Computed values

Crystal & Space group & Case & experiment & Functional & Remark & Result \\
\hline
Mo4Cr2CN5 & P3m1 & - & - & SevenNet-0 (machine-learned potential) & without LO-TO splitting & highest Γ-point phonon frequency 607 cm⁻¹ \\
ZnSiN2 & P3m1, trigonal & - & - & vdW-DF-cx & - & bulk modulus B 177 GPa \\
Na4CrO4 & P-1 & - & - & PBE+U & - & magnetic moment per atom 0.2 Bohr magnetons per atom \\
BaZnF4 & Cmc21, orthorhombic & +1% uniaxial strain along [100], other dimensions held & - & DFT-r2SCAN & without LO-TO splitting & highest Γ-point phonon frequency 485 cm⁻¹ \\
CaF2-type CoSi2 & - & +4.5% shear strain between [001] and [110] & - & PET-MAD-S 1.6 (machine-learned potential) & - & strain energy 6.842 meV per atom; shear stress 3.969 GPa \\
Ba2ZrSnO6 & Fm-3m, cubic & on the lattice of Ba2TiSnO6 & unstrained BaZr0.5Sn0.5O3 (alloy, Pm-3m): band gap 4.2 eV (UV-vis diffuse reflectance at room temperature) & PBE0 & - & calculated E_gap 7.0 eV \\
ordered GaP0.25As0.75 & Pmm2, orthorhombic & on the lattice of Al4PAs3 & GaP0.25As0.75 (alloy, F-43m): band gap 1.72 eV (film, photoluminescence) & DFT-PBEsol & - & calculated E_gap 0.4 eV \\
AgSbSe2 & R-3m, rhombohedral & on the lattice of AgAsSe2 & - & DFT-PBEsol & - & ⟨dNN⟩ 2.712 angstrom; ⟨dNN⟩ (Sb site, 6-fold coordination) 2.801 angstrom \\